- trigonal Sn2BaTeSe2 in #164: r²SCAN+rVV10 shear modulus G 25 GPa, E 64 GPa
- trigonal Ir2SrP2 in #154: r2SCAN lattice thermal conductivity along the a axis at 300 K from the Boltzmann transport equation with r2SCAN 5.40 W m⁻¹ K⁻¹, κ_lat,b (300 K, BTE, r2SCAN) 5.40 W m⁻¹ K⁻¹, lattice thermal conductivity along the c axis at 300 K (BTE, r2SCAN) 9.43 W m⁻¹ K⁻¹, thermal-conductivity-weighted median phonon mean free path at 300 K from r2SCAN BTE calculations 61.7 nm, r2SCAN-BTE orientationally averaged lattice thermal conductivity at 300 K in the isotopically pure limit 6.79 W m⁻¹ K⁻¹, τ_4ph⁻¹/τ_tot⁻¹ for heat-carrying modes (r2SCAN-BTE, T = 300 K) 3.0 %
- cubic Ga3Sc2Y3O12 in #230, temperature: 300: Boltzmann equation in PET-MAD, on a structure that the potential relaxed and DFT didn't fractional contribution of the wave-like channel to κ_ph at T = 300 K from the BTE using a machine-learning potential (MLP) 14.46 %, MLIP-BTE ratio of four-phonon to total scattering for heat-conducting modes at T = 300 K 2.8 %, phonon MFP at 50% of cumulative κ_L at 300 K from the Boltzmann transport equation with an MLIP 78.1 nm, lattice thermal conductivity along the a axis at 300 K from the Boltzmann transport equation with a machine learning interatomic potential 6.70 W m⁻¹ K⁻¹, MLIP-based phonon thermal conductivity in the b direction at 300 K from Boltzmann transport theory 6.70 W m⁻¹ K⁻¹, κ_L along c at 300 K (MLIP-BTE) 6.70 W m⁻¹ K⁻¹; vs expt.: thermal conductivity = 8.3 W/(m K) (garnet, single crystal, 300 K, undoped)
- orthorhombic WRuYO6 in #33: HSE06 calculated bandgap 1.6 eV
- monoclinic Ga2Sr3P4 in #15: HSE06 maximum directional lattice thermal conductivity κ_lat at T = 300 K (BTE with HSE06 force constants) 2.44 W m⁻¹ K⁻¹
- orthorhombic Au4BeCd2MgCs4Te8 in #21: r²SCANh electronic dielectric constant 5.27, lowest optical phonon frequency ω_opt(Γ) 12 cm^-1, highest optical phonon frequency for q → 0 including the nonanalytic term 394 cm^-1
- monoclinic TaTlO3 in #14, temperature: 300: r2SCAN lattice thermal conductivity along the c axis at 300 K (BTE, r2SCAN) 0.87 W m⁻¹ K⁻¹
- cubic HgSeS in #198: HSE06 calculated minimum direct energy gap 0.53 eV
- TlNbI3Br2Cl in P1: r²SCAN+rVV10 formation energy from the elements -0.8 eV atom⁻¹
- tetragonal InOBr in #87: r²SCAN+rVV10 shear modulus G 19 GPa, E 51 GPa
- AuSi2As2P in Cmc21, (100) surface: r2SCAN surface energy γ 0.4 J/m^2
- orthorhombic AgTlS in #61: r2SCAN net magnetization 0.0 μ_B/atom
- RbGdTi2O6 in Cmc21: HSE06, on the structure from r²SCAN electronic dielectric constant 4.73
- monoclinic V2NbO6 in #7: r²SCAN+U net magnetization 0.3 μ_B/atom
- monoclinic SnCa4Te5 in #12: HSE06 calculated bandgap 2.2 eV
- orthorhombic SnBi2S4 in #62: HSE06 volume 26 Å³ per atom
- cubic WScC in #216: r2SCAN (remark: the magnetic order is undecided) largest atomic magnetic moment 0.08 μB, μ_0M_s 0.07 T, spin polarization ratio at the Fermi energy (absolute value) 8 %
- tetragonal ZnCN2 in #122: r2SCAN volume 13 Å³ per atom; vs expt.: volume = 13.16 Å³/atom (293 K, diffraction)
- Rb2ZrTe3 in P21/c: r2SCAN volume 40 Å³ per atom
- WRuOs6 in P-6m2: r2SCAN TDDFT reflectance at 58.4 nm 42.8 %, TDDFT reflectance at 30.4 nm 1.19 %, absorption length at 58.4 nm (TDDFT) 3.6 nm, absorption length at 30.4 nm (TDDFT) 19.0 nm
- tetragonal BiSnHg2Ra4 in #123: PBEsol shear modulus G 13 GPa, E 33 GPa
- orthorhombic Sc4N3 in #65, spin-orbit: if heavy: r2SCAN minimum over directions of the phonon-limited resistivity ρ at 300 K (r2SCAN, with SOC correction if any) 17.61 uOhm cm, r2SCAN electrical resistivity anisotropy ratio (max/min, including any SOC correction) 1.93, ρ_ph(77 K) from Ziman's resistivity formula 0.98 uOhm cm, r2SCAN phonon-limited temperature coefficient of resistivity α at 300 K with any correction for spin-orbit coupling 0.489 % per K, Drude relaxation time at 300 K (r2SCAN, with any spin-orbit correction) 18.3 fs, Drude plasma energy at the r2SCAN level, with any correction for the spin-orbit interaction 3.30 eV
- CuTaMoO6 in C2, no spin: r2SCAN volume 12 Å³ per atom
- orthorhombic Ti2Bi2O7 in #46: r²SCANh formation energy from the elements -2.4 eV atom⁻¹